Calculated properties

| Compound | Symmetry | System | Functional | Remark | Result | measured |
|---|---|---|---|---|---|---|
| InPd | P-6m2 | on the lattice of LiPd | DFT (r2SCAN) | - | electronic density of states near the Fermi level (within about 0.2 eV) 0.229 states/eV per atom; mean Fermi velocity ⟨vF⟩ 10.78 10⁵ m/s; intraband plasma frequency ωp (isotropic average) 7.644 eV; ab-plane unscreened plasma frequency 6.537 eV; Drude plasma frequency for light polarized along c 9.477 eV; (ρλ)_avg over directions 10.37 10⁻¹⁶ Ω m² | - |
| B2 MgAu | Pm-3m | - | DFT-PBE | - | electronic density of states near the Fermi level (within about 0.2 eV) 0.271 states/eV per atom; mean Fermi velocity ⟨vF⟩ 13.05 10⁵ m/s; intraband plasma frequency ωp (isotropic average) 8.822 eV; (ρλ)_avg over directions 8.754 10⁻¹⁶ Ω m² | - |
| C₂HfMoV | R3m | on the lattice of TiVMoC2 | DFT (LDA) | - | electronic density of states near the Fermi level (within about 0.2 eV) 0.328 states/eV per atom | - |
| AlB2-type TiB2 | P6/mmm | - | DFT-PBE | - | electronic density of states near the Fermi level (within about 0.2 eV) 0.129 states/eV per atom | - |
| Ga₆Y | Pm-3m | - | TPSS | doubtful | electronic density of states near the Fermi level (within about 0.2 eV) 0.573 states/eV per atom | - |
| AuInPdSb | P3m1 | - | DFT-PBEsol | - | electronic density of states near the Fermi level (within about 0.2 eV) 0.359 states/eV per atom; mean Fermi velocity ⟨vF⟩ 8.359 10⁵ m/s; intraband plasma frequency ωp (isotropic average) 5.946 eV; ab-plane unscreened plasma frequency 6.365 eV; Drude plasma frequency for light polarized along c 5.003 eV; (ρλ)_avg over directions 13.19 10⁻¹⁶ Ω m² | - |
| LaPb₃ | Pm-3m | - | DFT-PBE | - | electronic density of states near the Fermi level (within about 0.2 eV) 0.693 states/eV per atom | - |
| TaNbMo2 | Cmm2 | - | DFT (r2SCAN) | - | electronic density of states near the Fermi level (within about 0.2 eV) 0.659 states/eV per atom; mean Fermi velocity ⟨vF⟩ 6.071 10⁵ m/s; Voigt–Reuss–Hill shear modulus 79.85 GPa; VRH-averaged elastic modulus E 214.3 GPa; intraband plasma frequency ωp (isotropic average) 7.189 eV; (ρλ)_avg over directions 7.315 10⁻¹⁶ Ω m² | - |
| TiIrNiAl | P4mm | - | DFT-PBEsol | - | electronic density of states near the Fermi level (within about 0.2 eV) 0.819 states/eV per atom; mean Fermi velocity ⟨vF⟩ 3.397 10⁵ m/s; Voigt–Reuss–Hill shear modulus 77.50 GPa; VRH-averaged elastic modulus E 206.5 GPa; elastic modulus C11 302.8 GPa; elastic modulus C12 137.9 GPa | - |
| AlB2-type scandium diboride | P6/mmm | - | revPBE | - | electronic density of states near the Fermi level (within about 0.2 eV) 0.302 states/eV per atom; mean Fermi velocity ⟨vF⟩ 6.040 10⁵ m/s | - |
| GeMoW | I-4m2 | - | DFT (r2SCAN) | - | electronic density of states near the Fermi level (within about 0.2 eV) 0.677 states/eV per atom; intraband plasma frequency ωp (isotropic average) 5.017 eV; ab-plane unscreened plasma frequency 4.701 eV; Drude plasma frequency for light polarized along c 5.595 eV; (ρλ)_avg over directions 11.02 10⁻¹⁶ Ω m²; basal-plane ρλ 12.58 10⁻¹⁶ Ω m² | - |
| MoCu2Al | F-43m | - | DFT-PBEsol | - | electronic density of states near the Fermi level (within about 0.2 eV) 0.967 states/eV per atom; mean Fermi velocity ⟨vF⟩ 2.373 10⁵ m/s; spin polarisation of the electronic states near the Fermi level 12.85 %; maximum site-projected spin moment 0.695 μ_B; Voigt–Reuss–Hill shear modulus 37.48 GPa; VRH-averaged elastic modulus E 104.3 GPa | - |
| NaCl-type cadmium(II) selenide | - | - | DFT-PBE | doubtful | electronic density of states near the Fermi level (within about 0.2 eV) 0.172 states/eV per atom | - |
| Ag₂AlNi | F-43m | on the lattice of NiCu2Al | DFT (r2SCAN) | - | electronic density of states near the Fermi level (within about 0.2 eV) 0.313 states/eV per atom; mean Fermi velocity ⟨vF⟩ 10.52 10⁵ m/s; Voigt–Reuss–Hill shear modulus 44.39 GPa; VRH-averaged elastic modulus E 128.2 GPa; elastic modulus C11 387.0 GPa; elastic modulus C12 382.2 GPa | - |
| Al₂CaSi₂ | P-3m1 | - | DFT-PBEsol | - | electronic density of states near the Fermi level (within about 0.2 eV) 0.147 states/eV per atom; intraband plasma frequency ωp (isotropic average) 2.397 eV; Drude plasma frequency for light polarized along c 1.867 eV; (ρλ)_avg over directions 48.92 10⁻¹⁶ Ω m²; basal-plane ρλ 43.22 10⁻¹⁶ Ω m²; c-axis resistivity–mean free path product 66.47 10⁻¹⁶ Ω m² | - |
| MAX-phase AlNTi₂ | - | +1.2% biaxial strain in the (0001) plane | DFT-PBEsol | - | electronic density of states near the Fermi level (within about 0.2 eV) 0.470 states/eV per atom; E(ε) − E(0) 3.573 meV/atom; average in-plane stress (tensile positive) 3.908 GPa | - |
| rhodium(IV) oxide | P4₂/mnm | -1.5% biaxial strain in the (110) plane | DFT-PBEsol | - | electronic density of states near the Fermi level (within about 0.2 eV) 0.574 states/eV per atom; intraband plasma frequency ωp (isotropic average) 3.759 eV; (ρλ)_avg over directions 11.12 10⁻¹⁶ Ω m²; E(ε) − E(0) 9.745 meV/atom; average in-plane stress (tensile positive) -10.48 GPa | - |
| Pd2CuIn | P-6m2 | on the lattice of Ag2CuIn | DFT-PBE | doubtful | electronic density of states near the Fermi level (within about 0.2 eV) 0.532 states/eV per atom | - |
| rocksalt hafnium(IV) carbide | - | - | WC | - | electronic density of states near the Fermi level (within about 0.2 eV) 0.135 states/eV per atom | - |
| rocksalt lanthanum monosulphide | Fm-3m | at 0.5 GPa | DFT-PBEsol | - | electronic density of states near the Fermi level (within about 0.2 eV) 0.545 states/eV per atom; mean Fermi velocity ⟨vF⟩ 7.231 10⁵ m/s; intraband plasma frequency ωp (isotropic average) 5.892 eV; (ρλ)_avg over directions 10.92 10⁻¹⁶ Ω m² | - |
| NaTl-type GaLi | - | -1% biaxial strain in the (001) plane | DFT-PBEsol | doubtful | electronic density of states near the Fermi level (within about 0.2 eV) 0.124 states/eV per atom; intraband plasma frequency ωp (isotropic average) 2.970 eV; ab-plane unscreened plasma frequency 2.871 eV | - |
| HfN₂Zr | P-6m2 | - | DFT (r2SCAN) | - | electronic density of states near the Fermi level (within about 0.2 eV) 0.256 states/eV per atom; intraband plasma frequency ωp (isotropic average) 4.890 eV; ab-plane unscreened plasma frequency 3.399 eV; Drude plasma frequency for light polarized along c 6.974 eV; (ρλ)_avg over directions 14.06 10⁻¹⁶ Ω m²; basal-plane ρλ 29.41 10⁻¹⁶ Ω m² | - |
| AuAg2Sn | P-6m2 | - | DFT-PBEsol | doubtful | electronic density of states near the Fermi level (within about 0.2 eV) 0.302 states/eV per atom; mean Fermi velocity ⟨vF⟩ 10.12 10⁵ m/s | - |
| bcc elemental tantalum | - | +0.5% biaxial strain in the (001) plane | DFT (r2SCAN) | - | electronic density of states near the Fermi level (within about 0.2 eV) 1.258 states/eV per atom; mean Fermi velocity ⟨vF⟩ 6.148 10⁵ m/s; intraband plasma frequency ωp (isotropic average) 8.816 eV; ab-plane unscreened plasma frequency 8.768 eV; Drude plasma frequency for light polarized along c 8.910 eV; (ρλ)_avg over directions 4.351 10⁻¹⁶ Ω m² | unstrained Ta (Im-3m): plasma energy = 6.2 eV, plasma energy = 7.2 eV (295 K, Drude fit) |